Computed values

PBEsol run on ThBa2S6 [P42/nmc], (1 0 0) slab, 5.5 Å thick film finished: computed minimum vertical band gap = 1.965 eV; vs observed: bulk ThBa2S6 (P42/nmc): band gap 2.46 eV (optical measurement)